compound, space group, system, theory, volume [Å³ per atom], measured
monoclinic MgCdZn₂O₄, Pm, -, DFT (PBEsol), 12.9, -
NbMo, Pm-3m, -, DFT (PBE), 16.8, -
monoclinic Cd₃SSe₂, Cc, -, Stillinger-Weber (force field), 26.7, -
hexagonal LiB, P6₃/mmc, -, DFT (PBEsol), 10.8, -
tetragonal SnGeSi₆, P4̄2m, -, MACE-MPA-0 (machine-learned potential), 22.5, -
orthorhombic MgCuPCl, Pmm2, external pressure of 3 GPa, DFT (LDA), 19.3, -
orthorhombic ZrHf₂O₆, C222, -, DFT (PBE), 24.9, -
CdHgSe2, P3m1, -0.5% biaxial strain in the (0001) plane, DFT (r2SCAN), 29.2, -
In3GaP4, Pm, -, MACE-MPA-0+D3(BJ) (machine-learned potential), 24.4, -
trigonal In₂AlGaAs₄, P3m1, external pressure of 6 GPa, MACE-MPA-0 (machine-learned potential), 24.4, -
Sc2GeHfO7, Cm, -, vdW-DF-cx, 13.5, -
tetragonal Te, P4/mmm, -, DFT (PBEsol), 31.3, Te (P3121): volume = 33.94 Å³/atom (diffraction)
HfNiGeSi, Pm, -, DFT (PBEsol), 15.3, -
monoclinic In₄S₃Se₃, P2/m, -, r2SCAN+rVV10, 24.3, -
orthorhombic TaSi₃C₃Sn, Pmm2, -, DFT (PBE), 14.9, -
GeSc2Te4, R-3m, -, DFT (PBEsol), 29.3, -